Calculated properties

| compound | space group | case | lab value | functional | magnetic moment [μ_B/atom] |
|---|---|---|---|---|---|
| Fe2SbTe | P-6m2 | +1.6% uniaxial strain along [0001], other dimensions held | - | DFT (r2SCAN) | 0.95 |
| rhombohedral Fe$_{2}$Co$_{4}$InPb | R$\bar{3}$m | - | - | DFT (r2SCAN) | 1.40 |
| hexagonal Fe$_{2}$PBi | P$\bar{6}$m2 | - | - | LAK | 1.18 |
| cubic ZnMn$_{2}$Se$_{4}$ | Fd$\bar{3}$m | under biaxial strain of -0.5% in the (001) plane | - | DFT (PBEsol) | 1.05 |
| YMnWO6 | C2/c | - | - | PBE+U | 0.44 |
| orthorhombic NdOBr | Cmme | uniaxial strain ε = +1.5% along [100] | - | PBE0 | 0.00 |
| CuMnSb | I-4m2 | +2.25% biaxial strain in the (110) plane | - | DFT (PBEsol) | 0.00 |
| cubic CrTe$_{2}$ | Pa$\bar{3}$ | AFM, alternating (111) planes | CrTe2 (P-3m1): saturation moment per atom = 0.5667 μB | revPBE | 0.00 |
| orthorhombic Ti$_{2}$TaVS$_{8}$ | Cmm2 | - | - | DFT (PBEsol) | 0.11 |
| orthorhombic CoFe | Imma | initially C2/m | CoFe (ordered CsCl type, Pm-3m): saturation moment per atom = 2.5 μB (298 K, atomically ordered, approximate value) | DFT (PBE) | 2.20 |
| rhombohedral Li$_{8}$VO$_{6}$ | R$\bar{3}$ | +2.25% biaxial strain parallel to (0001), zero out-of-plane strain | - | DFT (PBE) | 0.07 |
| orthorhombic ZrNiSi | Pnma | - | - | DFT (PBE) | 0.00 |
| cubic NaFe$_{4}$As$_{12}$ | Im$\bar{3}$ | - | - | DFT (PBE) | 0.17 |
| orthorhombic Pb$_{2}$FeNbO$_{6}$ | Pmm2 | AFM, alternating (001) planes | - | B3LYP | 0.00 |
| trigonal ordered CoNiSi$_{0.5}$Ge$_{0.5}$ | P3m1 | - | - | DFT (PBE) | 0.00 |
| CoCu | P-6m2 | +2.25% biaxial strain in the (10-10) plane, other dimensions held | - | DFT (PBE) | 0.83 |
| MgCu2-type ScFe$_{2}$ | - | - | ScFe2 (P63/mmc): net moment = 0.967 μB/atom (at 4.2 K, by magnetometry) | DFT (PBE) | 0.86 |
| SrCaCo2O4 | I4/mmm | +0.75% biaxial strain in the (110) plane | - | DFT (PBE) | 0.52 |
| CeB3C3 | R3m | +3% biaxial strain in the (0001) plane | - | DFT (PBEsol) | 0.04 |
| tetragonal PtCo$_{3}$Si$_{4}$ | P4mm | - | - | DFT (PBEsol) | 0.14 |
| Ag2FeGeO4 | Pc | - | - | PBE+U | 0.50 |
| MnGa4 | Im-3m | - | - | MS2 | 0.00 |
| monoclinic WTi$_{3}$O$_{8}$ | C2/m | under biaxial strain of +2.25% in the (010) plane | - | SCAN | 0.14 |
| VCrCl$_{6}$ | - | sheet, uniaxial strain ε$_{yy}$ = +0.5%, y in-plane and ⊥ shortest lattice vector | - | DFT (r2SCAN) | 0.62 |